How well do first-principles methods describe C8H7NO3 (Pc)?

### Volume
| source | value | notes |
|---|---|---|
| r²SCAN+rVV10 | 8.96 Å³/atom | calculated |
| expt. | 9.68 Å³/atom | 293 K, diffraction |